formula; symmetry; case; method; remark; result; experimental value
Zn2GaAl3O8; R-3m; Cu substituting for Zn, 1 in 4; MACE-MPA-0 (machine-learned potential); -; substitution energy 2.5 eV; -
full-Heusler VMn2Al; -; point defect Ga(Al), 1 in every 8 substituted; DFT-PBEsol; doubtful; substitution energy 0.2 eV; -
Hf3VSe8; -; point defect As(Se) (next to 3 Hf) in a sheet, 12.5% As-doped; optB88-vdW; -; work function 5.8 eV; -
diaboleite (H4Pb2CuO4Cl2); -; -; DFT-PBEsol; -; "lattice constant a 5.826 Å; lattice constant c 5.463 Å; density 5.524 g/cm³; mean distance to the nearest neighbour 1.503 Å; mean distance from Cl to its nearest neighbour 2.378 Å"; a = 5.869, c = 5.495 Å (diaboleite, X-ray powder diffraction), density 5.48 g/cm³ (diaboleite, single crystal, calculated from measured cell, X-ray cell)
RuNiGe2; Pmn21, orthorhombic; -; DFT-PBE; -; volume 15 Å³ per atom; -
In5AlSb6; Pm, monoclinic; neutral point defect Li(i), 24 atoms per supercell; DFT (LDA); -; largest shift of a host atom 0.077 Å; -
theta-Al2O3(001) slab; -; slab thickness = 10.9 Å; DFT-PBEsol; -; electron affinity 3.9 eV; Al2O3 (phase not stated): electron affinity 1.92 eV
Ruddlesden–Popper Sr3Ti2O7; I4/mmm; Fe substituting for Ti, 1 in 4; vdW-DF-C09; -; net spin moment of the cell 2 μB; -
cubic antiperovskite Li3OBr; -; neutral point defect Li(i), 40 atoms per supercell; DFT (LDA); doubtful; "net spin moment of the cell 0.000 μB; largest spin moment on one atom 0.000 μB"; -
Cs2TaCl6; I4/mmm; -; DFT-PBE; -; "lattice constant a 7.509 Å; lattice constant c 10.62 Å; density 3.657 g/cm³; mean distance to the nearest neighbour 2.721 Å; mean distance from Cs to its 12 nearest neighbours 3.762 Å"; a = 7.289, c = 10.16 Å (tetragonal, 4 K, powder XRD refinement)
LiAlS2; R3m, rhombohedral; point defect Pb(Al), 1 in every 7 substituted; rSCAN; doubtful: it includes the strain energy of another functional's geometry; substitution energy 2.5 eV; -
InTe; Fm-3m; (001) surface, 15.4 Å film; DFT-PBE; -; density of states within about 0.2 eV of the Fermi level 0.442 states/eV per atom; -
CaSb2(010) slab; P21/m, monoclinic; slab thickness = 4.3 Å; PET-OMat-S (machine-learned potential); -; surface energy 0.4 J/m²; -
rutile IrO2(100) slab; -; slab thickness = 4.5 Å; optB86b-vdW; doubtful: it includes the strain energy of another functional's geometry; surface energy 2.2 J/m²; -
scheelite HfGeO4(001) slab; -; slab thickness = 8.0 Å; DFT-r2SCAN; -; ionization energy 7.9 eV; -
HfTiO4(001) slab; P-421m, tetragonal; slab thickness = 6.2 Å; DFT-PBE; doubtful: it includes the strain energy of another functional's geometry; surface energy 0.9 J/m²; -
Zr3CN; R32, rhombohedral; neutral point defect Zr(i), supercell size: 30 atoms, reference: pure elements; DFT-PBEsol; -; formation energy 5.5 eV; -
Th3Ge2(101) slab; P4/mbm, tetragonal; slab thickness = 5.5 Å; DFT-r2SCAN; -; work function 3.2 eV; -
EuGe2-type CaSi2(11-20) slab; -; slab thickness = 11.6 Å; PBE+D4; -; work function 4.1 eV; -
GeSi5; Imm2; (100) surface, 7.8 Å film, hydrogen-capped; DFT-PBE; -; electron affinity 3.3 eV; -
SiGeO4; Cmmm, orthorhombic; point defect Ag(Ge), -2.25% (001) epitaxial strain ({001} in tetragonal indexing), dopant fraction 1/4; DFT-PBEsol; doubtful; "net spin moment of the cell 0.500 μB; largest spin moment on one atom 0.195 μB"; -
GeSc2SeTe3(010) slab; Imm2, orthorhombic; slab thickness = 8.6 Å; DFT (LDA); -; theoretical band gap 0.2 eV; -
Mg2Al3InS8; R-3m; -; DFT (LDA); -; hole mass (harmonic mean over directions) 1.177 m_e; -
Cd2HgSeTe2; Imm2, orthorhombic; -; DFT-PBEsol; -; volume 32 Å³ per atom; -
AlBN2(11-20) slab; R3m, rhombohedral; slab thickness = 5.7 Å; DFT-PBE; -; surface energy 0.6 J/m²; -
Cu3Sn(0001) slab; P63/mmc, hexagonal; slab thickness = 6.3 Å; DFT (LDA); doubtful: the k-mesh, or the interpolation on it, may be too coarse; density of states within about 0.2 eV of the Fermi level 0.392 states/eV per atom; -
PdNiGeSi(110) slab; Pmm2, orthorhombic; slab thickness = 9.3 Å; DFT-r2SCAN; doubtful: it includes the strain energy of another functional's geometry; surface energy 0.7 J/m²; -
LiMgH3(11-20) slab; R3c, rhombohedral; slab thickness = 5.0 Å; DFT-r2SCAN; -; ionization energy 5.4 eV; -
B20 PtAl; -; -; DFT-PBE; -; density of states within about 0.4 eV of the Fermi level 0.177 states/eV per atom; -
Ca2Si2P3Br3; Cm; -; DFT-PBEsol; -; formation energy -0.7 eV per atom; -
HfSSe; C2/m; sheet, 1 layer; DFT-PBE; doubtful: it includes the strain energy of another functional's geometry; formation energy -1.5 eV per atom; -
chalcopyrite Ga2PAs; I-42d; -; SevenNet-l3i5 (machine-learned potential); -; bulk modulus 67 GPa; -